Relaxed structures from a DFT study of Ba on In's site in InSb (F-43m)

They can include metastable forms and reference structures, such as a clean host or a free molecule. Learned potentials proposed many of the starting structures, and made any amorphous part.

A periodic cell (BaIn26Sb27, net moment 1 μB), relaxed in HSE06:
54
Lattice="9.7811 0 -9.7811 0 9.7811 -9.7811 9.7811 9.7811 0" pbc="T T T"
Sb 11.141 11.178 -18.199
Sb 14.534 14.568 -17.934
Sb 17.299 17.516 -17.301
In 12.955 9.967 -16.389
In 16.287 13.092 -16.282
In 9.76 6.498 -16.088
Sb 11.406 14.571 -14.807
Sb 11.428 8.255 -14.666
Sb 14.672 11.421 -14.67
Sb 14.664 18.003 -14.672
Sb 8.186 11.542 -14.618
Sb 17.931 14.587 -14.541
In 13.061 13.094 -13.057
In 6.514 6.559 -13.044
In 13.026 6.604 -13.018
In 9.769 9.83 -13.016
In 16.39 9.967 -12.95
In 9.735 3.182 -12.883
Sb 12.055 17.501 -12.054
Sb 11.415 4.916 -11.411
Sb 8.156 8.177 -11.406
Sb 14.675 8.249 -11.417
Sb 4.945 11.543 -11.369
Sb 11.413 11.482 -11.41
Sb 14.805 14.581 -11.409
Sb 8.191 14.831 -11.367
Sb 18.195 11.197 -11.15
In 6.683 3.177 -9.824
In 3.476 6.494 -9.798
In 9.785 6.533 -9.777
In 16.09 6.478 -9.755
In 6.549 9.829 -9.79
In 13.023 9.829 -9.765
In 9.786 13.102 -9.776
Ba 9.766 18.154 -9.806
In 12.876 3.162 -9.738
Sb 11.41 8.179 -8.152
Sb 14.617 11.556 -8.194
Sb 11.367 14.848 -8.194
Sb 8.152 4.916 -8.145
Sb 4.898 8.254 -8.132
Sb 8.155 11.482 -8.146
In 9.822 3.163 -6.681
In 3.237 3.435 -6.545
In 13.045 6.546 -6.516
In 6.547 6.604 -6.532
In 9.801 9.83 -6.537
In 6.437 0.285 -6.447
Sb 4.892 5.01 -4.889
Sb 8.146 8.252 -4.884
Sb 11.37 11.557 -4.943
In 9.804 6.479 -3.47
In 3.329 0.287 -3.335
In 6.541 3.422 -3.237

A periodic cell (BaIn26Sb27, charge -1), relaxed in HSE06:
54
Lattice="9.7811 0 -9.7811 0 9.7811 -9.7811 9.7811 9.7811 0" pbc="T T T"
Sb 11.141 11.241 -18.164
Sb 14.513 14.509 -17.979
Sb 17.004 16.968 -17.013
In 12.959 9.928 -16.431
In 16.283 13.051 -16.301
Sb 11.428 14.664 -14.752
Sb 11.424 8.2 -14.729
Sb 14.66 11.383 -14.692
Sb 8.187 11.489 -14.715
Sb 14.677 18.034 -14.706
Sb 17.971 14.547 -14.578
In 13.058 6.587 -13.06
In 9.778 9.811 -13.084
In 13.063 13.07 -13.084
In 16.313 16.332 -13.119
In 16.403 9.946 -12.98
In 9.784 3.172 -12.927
Sb 8.153 8.178 -11.452
Sb 14.74 14.67 -11.469
Sb 8.238 14.782 -11.457
Sb 11.549 18.038 -11.513
Sb 11.424 4.931 -11.436
Sb 14.724 8.205 -11.426
Sb 11.425 11.439 -11.446
Sb 4.922 11.501 -11.445
Sb 18.121 11.313 -11.193
In 6.61 3.282 -9.864
In 3.361 6.6 -9.925
In 12.875 3.127 -9.806
In 9.787 6.558 -9.8
In 6.535 9.832 -9.824
In 13.063 9.815 -9.793
In 9.801 13.085 -9.808
Ba 9.203 18.447 -9.374
Sb 11.467 14.772 -8.26
Sb 8.156 4.942 -8.161
Sb 4.89 8.23 -8.182
Sb 11.431 8.183 -8.166
Sb 8.167 11.458 -8.177
Sb 14.697 11.498 -8.213
In 6.552 0.09 -6.579
In 9.856 3.248 -6.639
In 3.289 3.361 -6.572
In 13.083 6.541 -6.54
In 6.561 6.636 -6.546
In 9.815 9.838 -6.537
In 0.049 6.395 -6.421
Sb 4.923 4.981 -4.926
Sb 8.187 8.236 -4.874
Sb 11.436 11.507 -4.928
In 3.325 0.11 -3.339
In 6.568 3.36 -3.291
In 9.936 6.614 -3.333
In 6.358 6.358 -0.037

A periodic cell (BaIn26Sb27, net moment 1 μB), relaxed in HSE06:
54
Lattice="9.7811 0 -9.7811 0 9.7811 -9.7811 9.7811 9.7811 0" pbc="T T T"
Sb 11.129 11.201 -18.17
Sb 14.498 14.482 -17.964
Sb 17.074 17.278 -17.089
In 12.955 9.931 -16.424
In 16.276 13.04 -16.296
In 9.761 6.411 -16.077
Sb 14.765 17.915 -14.79
Sb 11.416 8.222 -14.7
Sb 14.66 11.372 -14.685
Sb 11.41 14.619 -14.747
Sb 8.203 11.549 -14.633
Sb 17.946 14.491 -14.53
In 13.059 13.05 -13.079
In 16.326 16.281 -13.05
In 13.031 6.585 -13.044
In 9.771 9.808 -13.047
In 16.398 9.934 -12.976
Sb 11.762 17.967 -11.758
Sb 11.412 4.902 -11.434
Sb 8.154 8.163 -11.432
Sb 14.686 8.219 -11.427
Sb 4.96 11.516 -11.44
Sb 11.406 11.458 -11.425
Sb 14.728 14.621 -11.437
Sb 8.226 14.853 -11.383
Sb 18.135 11.222 -11.158
In 6.633 3.234 -9.859
In 3.38 6.593 -9.907
In 16.054 6.398 -9.771
In 9.778 6.519 -9.796
In 6.541 9.821 -9.816
In 13.03 9.808 -9.788
In 9.784 13.095 -9.791
Ba 9.469 18.23 -9.534
Sb 8.142 4.919 -8.156
Sb 4.888 8.234 -8.174
Sb 11.411 8.164 -8.174
Sb 8.161 11.458 -8.171
Sb 14.612 11.555 -8.227
Sb 11.374 14.858 -8.242
In 9.842 3.221 -6.656
In 3.237 3.446 -6.58
In 13.025 6.496 -6.562
In 6.52 0.308 -6.544
In 6.549 6.625 -6.55
In 9.807 9.822 -6.548
Sb 11.431 11.517 -4.971
Sb 4.905 5.005 -4.916
Sb 8.17 8.234 -4.889
In 3.471 0.206 -3.482
In 9.907 6.594 -3.378
In 6.568 3.442 -3.248
In 0.008 3.106 -3.109
In 3.08 3.098 -0.031

A periodic cell (BaIn26Sb27, charge +1), relaxed in DD-RSH-CAM:
54
Lattice="9.7811 0 -9.7811 0 9.7811 -9.7811 9.7811 9.7811 0" pbc="T T T"
Sb 11.077 11.131 -18.242
Sb 14.495 14.422 -17.98
Sb 17.065 17.628 -17.079
In 12.928 9.946 -16.449
In 16.267 13.01 -16.288
In 9.653 6.488 -15.995
Sb 14.905 17.701 -14.924
Sb 11.38 14.564 -14.751
Sb 11.415 8.248 -14.69
Sb 14.654 11.337 -14.684
Sb 8.241 11.632 -14.518
Sb 17.964 14.412 -14.513
In 13.056 13.022 -13.089
In 6.598 6.396 -12.985
In 13.024 6.596 -13.041
In 9.776 9.791 -13.003
In 16.416 9.944 -12.953
Sb 11.906 17.968 -11.91
Sb 5.014 11.504 -11.451
Sb 11.419 4.885 -11.445
Sb 8.158 8.132 -11.413
Sb 14.672 8.242 -11.428
Sb 11.382 11.489 -11.404
Sb 14.724 14.553 -11.41
Sb 8.229 14.975 -11.289
Sb 18.207 11.126 -11.102
In 3.405 6.596 -9.922
In 16.452 12.949 -9.858
In 9.767 6.464 -9.792
In 6.554 9.795 -9.799
In 12.984 9.789 -9.796
In 9.765 13.127 -9.769
In 15.994 6.484 -9.672
Ba 9.615 18.047 -9.629
Sb 14.491 11.636 -8.264
Sb 11.387 8.133 -8.183
Sb 4.879 8.232 -8.163
Sb 8.162 11.455 -8.169
Sb 11.274 14.986 -8.239
Sb 8.119 4.889 -8.147
In 9.833 3.172 -6.697
In 3.153 3.554 -6.596
In 12.966 6.406 -6.617
In 9.793 9.796 -6.56
In 6.425 0.627 -6.451
In 6.536 6.614 -6.544
Sb 11.455 11.495 -5.022
Sb 4.891 5.01 -4.904
Sb 8.154 8.233 -4.888
In 3.622 0.249 -3.618
In 9.914 6.602 -3.408
In 6.585 3.548 -3.169
In 0.06 3.028 -3.081
In 3.063 3.042 -0.074

A periodic cell (BaIn26Sb27, net moment 1 μB), relaxed in DD-RSH-CAM:
54
Lattice="9.7811 0 -9.7811 0 9.7811 -9.7811 9.7811 9.7811 0" pbc="T T T"
Sb 11.112 11.151 -18.228
Sb 14.529 14.564 -17.937
Sb 17.294 17.513 -17.296
In 12.944 9.981 -16.4
In 16.286 13.094 -16.28
In 9.763 6.501 -16.086
Sb 11.404 14.568 -14.812
Sb 11.434 8.261 -14.67
Sb 14.672 11.417 -14.671
Sb 14.663 18.016 -14.673
Sb 8.192 11.548 -14.615
Sb 17.934 14.584 -14.536
In 13.062 13.096 -13.058
In 6.51 6.561 -13.048
In 13.027 6.606 -13.018
In 9.77 9.829 -13.015
In 9.73 3.172 -12.872
In 16.4 9.981 -12.94
Sb 12.06 17.497 -12.059
Sb 11.417 4.914 -11.412
Sb 8.155 8.174 -11.407
Sb 14.68 8.256 -11.424
Sb 4.947 11.549 -11.363
Sb 11.415 11.482 -11.411
Sb 14.81 14.578 -11.406
Sb 8.196 14.839 -11.362
Sb 18.224 11.172 -11.122
In 6.694 3.167 -9.828
In 3.479 6.496 -9.795
In 9.785 6.53 -9.777
In 16.087 6.48 -9.758
In 6.549 9.828 -9.789
In 13.023 9.828 -9.766
In 9.786 13.1 -9.776
Ba 9.766 18.132 -9.806
In 12.865 3.151 -9.734
Sb 11.411 8.176 -8.151
Sb 14.613 11.562 -8.2
Sb 11.362 14.856 -8.199
Sb 8.151 4.914 -8.144
Sb 4.894 8.26 -8.125
Sb 8.154 11.482 -8.145
In 9.826 3.152 -6.693
In 3.232 3.441 -6.549
In 13.049 6.548 -6.512
In 6.546 6.606 -6.532
In 9.8 9.828 -6.537
In 6.439 0.295 -6.449
Sb 4.892 5.009 -4.889
Sb 8.139 8.258 -4.879
Sb 11.364 11.564 -4.946
In 9.801 6.48 -3.472
In 3.326 0.298 -3.332
In 6.545 3.427 -3.233

A periodic cell (BaIn26Sb27, charge -1), relaxed in DD-RSH-CAM with forces of up to 0.14 eV/Å left:
54
Lattice="9.7811 0 -9.7811 0 9.7811 -9.7811 9.7811 9.7811 0" pbc="T T T"
Sb 11.112 11.217 -18.191
Sb 14.508 14.505 -17.981
Sb 16.99 16.952 -17.001
In 12.949 9.94 -16.442
In 16.281 13.053 -16.3
In 13.087 16.323 -16.32
Sb 11.426 14.663 -14.755
Sb 11.429 8.206 -14.734
Sb 14.66 11.377 -14.693
Sb 8.191 11.493 -14.716
Sb 14.682 18.044 -14.711
Sb 17.975 14.543 -14.575
In 13.06 6.591 -13.06
In 9.778 9.81 -13.085
In 13.063 13.07 -13.086
In 16.312 16.333 -13.124
In 16.413 9.957 -12.972
In 9.782 3.163 -12.917
Sb 8.151 8.176 -11.453
Sb 14.743 14.668 -11.469
Sb 8.246 14.791 -11.457
Sb 11.537 18.059 -11.498
Sb 11.425 4.931 -11.437
Sb 14.73 8.211 -11.429
Sb 11.425 11.438 -11.446
Sb 4.924 11.505 -11.442
Sb 18.146 11.291 -11.165
In 6.619 3.275 -9.869
In 3.361 6.606 -9.931
In 12.864 3.117 -9.804
In 9.786 6.556 -9.799
In 6.534 9.831 -9.823
In 13.063 9.814 -9.793
In 9.8 13.085 -9.808
Ba 9.19 18.424 -9.362
Sb 11.468 14.779 -8.267
Sb 8.155 4.939 -8.159
Sb 4.885 8.232 -8.179
Sb 11.432 8.181 -8.164
Sb 8.165 11.459 -8.175
Sb 14.697 11.502 -8.216
In 6.565 0.094 -6.593
In 9.862 3.24 -6.648
In 3.287 3.364 -6.575
In 6.561 6.638 -6.545
In 9.814 9.837 -6.535
In 0.051 6.398 -6.423
Sb 4.923 4.982 -4.926
Sb 8.185 8.238 -4.868
Sb 11.433 11.511 -4.93
In 3.324 0.116 -3.337
In 6.572 3.365 -3.289
In 9.943 6.622 -3.331
In 6.358 6.358 -0.039

A periodic cell (BaIn26Sb27, net moment 1 μB), relaxed in DD-RSH-CAM:
54
Lattice="9.7811 0 -9.7811 0 9.7811 -9.7811 9.7811 9.7811 0" pbc="T T T"
Sb 11.088 11.176 -18.211
Sb 14.476 14.465 -17.965
Sb 17.045 17.24 -17.059
In 12.943 9.949 -16.44
In 16.273 13.048 -16.295
In 9.767 6.401 -16.064
Sb 11.414 14.615 -14.752
Sb 14.764 17.923 -14.792
Sb 11.421 8.231 -14.707
Sb 14.661 11.373 -14.688
Sb 8.209 11.555 -14.628
Sb 17.946 14.476 -14.513
In 13.06 13.048 -13.082
In 16.325 16.283 -13.055
In 13.035 6.593 -13.046
In 9.769 9.804 -13.048
In 16.413 9.951 -12.966
Sb 11.759 18.009 -11.75
Sb 11.415 4.911 -11.438
Sb 8.155 8.159 -11.432
Sb 14.694 8.228 -11.43
Sb 4.974 11.523 -11.432
Sb 11.408 11.453 -11.428
Sb 14.734 14.617 -11.444
Sb 8.239 14.867 -11.378
Sb 18.173 11.196 -11.117
In 6.643 3.229 -9.86
In 3.385 6.604 -9.919
In 16.038 6.386 -9.772
In 9.774 6.514 -9.794
In 6.547 9.817 -9.813
In 13.029 9.804 -9.787
In 9.786 13.088 -9.792
Ba 9.461 18.167 -9.523
Sb 11.372 14.871 -8.255
Sb 8.134 4.923 -8.15
Sb 4.886 8.239 -8.171
Sb 11.408 8.16 -8.176
Sb 8.159 11.461 -8.168
Sb 14.607 11.56 -8.232
In 9.843 3.216 -6.668
In 6.531 0.314 -6.555
In 3.233 3.458 -6.585
In 13.026 6.498 -6.562
In 9.805 9.818 -6.551
In 6.544 6.631 -6.544
Sb 11.424 11.524 -4.983
Sb 4.904 5.005 -4.914
Sb 8.17 8.237 -4.885
In 3.482 0.234 -3.492
In 9.92 6.606 -3.377
In 6.574 3.454 -3.243
In 0.014 3.095 -3.094
In 3.064 3.086 -0.041
